Computed values

r2SCAN predicts that ZrMnSi2 (Immm) has a modulus of elasticity in shear of 111 GPa and a Young's modulus of 262 GPa. r²SCAN+U predicts that the (001) surface plane of Fe₁₀OF₁₉ (Amm2, orthorhombic) has a γ_surf of 0.67 J/m^2. r2SCAN gives V₂IrB₂ (Pnnm, orthorhombic) a density of 10.36 g/cc, an E_compound − E_competing phases of 48 meV/atom, a cohesive energy per atom of 6.50 eV atom⁻¹ and a total density of states (TDOS) at EF of 0.50 per eV per atom. r2SCAN gives SmMgIn (P-62m, hexagonal) a V/N of 26.4 Å³/atom. Measurements on it find a volume of 26.23 Å³/atom (diffraction). r2SCAN gives Bi₃RuNb₁₂O₃₆ (P1, triclinic) (remark: the magnetic order is undecided) a net magnetization of 0.10 μB per atom. r2SCAN gives Cd₃BeS₄ (I-42m, tetragonal) a V/N of 22.1 Å³/atom. r²SCANh predicts that LiSr3Zr4(AsO4)8 (P1) (remark: the magnetic order is undecided) has a net magnetization of 0.02 μB per atom. r2SCAN gives YCu₃S₃ (R-3, rhombohedral) a net magnetization of 0.00 μB per atom. r2SCAN predicts that AsPO₅ (P2₁2₁2₁, orthorhombic) has a modulus of elasticity in shear of 76 GPa and a Young's modulus of 189 GPa. r2SCAN predicts that interstitial B in ScZrN (P-6m2) has an Eb of one added B atom of 0.62 eV, an effective volume of one added boron atom of 9.9 Å3 and a change in total magnetic moment of the cell on adding one B atom of 1.1 μB. PBEsol predicts that Zr₄AlC₃ (P6₃/mmc, hexagonal) has a V/N of 14.9 Å³/atom. r2SCAN predicts that the (012) surface plane of ZnInAsSe (I2₁2₁2₁, orthorhombic) has a γ_surf of 0.52 J/m^2. PBE0 gives Hf₁₂Sn₃TcO₃₂ (C2, monoclinic) a calculated energy band gap of 4.58 eV. r2SCAN gives BaRuGa3 (Pm-3m) a modulus of elasticity in shear of 47 GPa and a Young's modulus of 119 GPa. r2SCAN gives HoFe₄Al₈ (I4/mmm, tetragonal) a bulk modulus B of 120 GPa. PBEsol predicts that HfNbB₃ (Cmcm, orthorhombic) has a net magnetization of 0.00 μB per atom. r2SCAN gives Pd₂₁Pb₂P₆ (Fm-3m, cubic) a calculated energy band gap of 0.00 eV. r2SCAN gives Ba₆MgHf(BO₃)₆ (R-3, rhombohedral) a V/N of 13.7 Å³/atom. the study of doping limits (r²SCAN, against HSE06's band edges) gives Ga₂GeS (I-42d, tetragonal) an E_CBM − E_pin for n-type doping of 0.28 eV, a p-type dopability limit above the valence band edge of 0.21 eV and a larger of the n-type and p-type doping limits of 0.28 eV. HSE06 predicts that Na₃GeTaSi₃O₁₂ (Ia-3, cubic) has a V/N of 10.6 Å³/atom. r2SCAN predicts that the (130) surface plane of Ca₁₂Al₁₄O₃₃ (I-4, tetragonal) has a γ_surf of 1.19 J/m^2. r²SCAN+rVV10 gives TaCuGe₂ (P4/nmm, tetragonal) a density of 10.85 g/cc, an E_compound − E_competing phases of 11 meV/atom, a cohesive energy per atom of 5.33 eV atom⁻¹ and a total density of states (TDOS) at EF of 0.23 per eV per atom. r2SCAN predicts that LuThRh₈B₈ (P-4m2, tetragonal) has a density of 10.33 g/cc, an E_compound − E_competing phases of 39 meV/atom, a cohesive energy per atom of 6.36 eV atom⁻¹ and a total density of states (TDOS) at EF of 0.39 per eV per atom. r²SCAN, quasi-harmonic to first order gives FeB-type HfSi a r²SCAN orientation-averaged coefficient of linear thermal expansion at 300 K of 7.5 ppm/°C, a mean linear CTE (300–1000 K, r2SCAN) of 8.1 ppm/°C, a Grüneisen γ (300 K, r²SCAN) of 1.61 and a thermal pressure coefficient αK_T at 300 K calculated with r²SCAN of 3.49 MPa/K.